PBEsol gives Ba2MgS2Cl2 in I4/mmm, tetragonal an elastic constant C33 of 75.52 GPa, an elastic constant C44 of 11.03 GPa, a highest zone-centre vibration of the computed cell of 387.3 cm⁻¹, a Poisson's ratio (Hill average) of 0.302, a longitudinal speed of sound in a polycrystal of 4.200 km/s and a transverse speed of sound in a polycrystal of 2.239 km/s. r2SCAN predicts that the rhodium nickel arsenide RhNiAs in F-43m, cubic has a volume of 14 Å³ per atom. Experimentally, RhNiAs (P4/nmm) has a volume of 12.93 Å³/atom (diffraction). DSH predicts that LT-TiPtGe (+2% strain along the [001] axis, no transverse cell relaxation) has a computed band gap of 1.3 eV. r2SCAN gives baddeleyite titania (strained +3% in shear between [100] and [010]) an energy relative to the unstrained cell of 3.376 meV/atom and a shear stress of 3.726 GPa.